Computed values

Q: What does MACE-MPA-0 (machine-learned potential) give for CuAuScMg (F-43m)?
A: The shear modulus (Hill average) is 32.87 GPa, the Young's modulus (Hill average) is 85.77 GPa, the elastic constant C11 is 100.4 GPa, the elastic constant C12 is 59.69 GPa, the elastic constant C44 is 45.30 GPa and the Poisson's ratio (Hill average) is 0.305.

Q: What does r²SCAN give for Mo3Ti (Fm-3m)?
A: The resistivity at 300 K is 8.6 μΩ cm.

Task: estimate the Stillinger-Weber (force field) result for HgCd4S4Te (Imm2).
Answer: lowest optical phonon at the zone centre (negative if imaginary) 50.34 cm⁻¹

Q: What does SG4 give for Zn2HgCdSe4 (P-42m)?
A: The hole mass (harmonic mean over directions) is 0.095 m_e.

Experimentally, TlAgSe2 (P-31m) has a volume of 28.01 Å³/atom (diffraction).
Q: What does LDA give for chalcopyrite TlAgSe2?
A: The volume is 27.8 Å³ per atom.

Q: What does r²SCAN give for NiIr2Ba (R3m)?
A: The density of states within about 0.2 eV of the Fermi level is 0.948 states/eV per atom and the mean Fermi velocity is 1.086 10⁵ m/s.

Q: What does r2SCAN+D3(BJ) give for GeSnS2Se2 (Cm)?
A: The mean distance from the Ge site to its 6 nearest neighbours is 2.512 Å.

Task: estimate the SG4 result for Mg2SiGeBi4 (I-4).
Answer: energy of formation 0.18 eV per atom

Q: What does PBEsol give for Mo6IrAl (Pm-3) (remark: without LO-TO splitting)?
A: The top optical phonon is 339 cm⁻¹.

Task: estimate the vdW-DF-cx result for PbOsVLi (F-43m).
Answer: shear modulus (Hill average) 34.80 GPa, Young's modulus (Hill average) 97.59 GPa, elastic constant C11 204.9 GPa, elastic constant C12 146.9 GPa and elastic constant C44 39.31 GPa

Q: What does PBEsol give for Zn4O3S (I-42m)?
A: The lowest optical phonon at the zone centre (negative if imaginary) is 107.9 cm⁻¹.

Experiment gives unstrained ZrGeO4 (I41/a) a volume of 10.41 Å³/atom (diffraction).
Q: What does rigid-ion Morse (force field) give for zirconium germanate (ZrGeO4) (I41/amd) (ε_biax = -0.5% in the (001) plane)?
A: The volume is 11.7 Å³ per atom.